First-principles data

[PBE] half-Heusler YPtBi, uniaxial strain ∥ [111]: +2%: volume = 26 Å³ per atom
[rev-vdW-DF2] KInH2O2 [Amm2]: volume = 15 Å³ per atom
[SevenNet-l3i5 (machine-learned potential)] In2NSb [P3m1]: volume = 24 Å³ per atom
[PET-OMAD-S (machine-learned potential)] GeBi₂S₂Te₂ [I-4m2], under 2 GPa: volume = 26 Å³ per atom
[PBEsol] BiOF [R-3m], (0001) biaxial strain, ε = -1.2%: volume = 15 Å³ per atom; vs expt.: unstrained BiOF (P4/nmm): volume = 14.57 Å³/atom (diffraction)
[MACE-MPA-0+D3(BJ) (machine-learned potential)] Zr₂N₂ClBr [Pmm2], (001) biaxial strain, ε = -0.8%: volume = 20 Å³ per atom
[EAM (force field)] G-phase Zr₆Co₇Al₁₆, uniaxial strain ∥ [001]: +1%: volume = 16 Å³ per atom
[PET-OMat-S+D3(BJ) (machine-learned potential)] ZrSn4S10 [P-3m1], -0.8% biaxial strain in the (0001) plane: volume = 22 Å³ per atom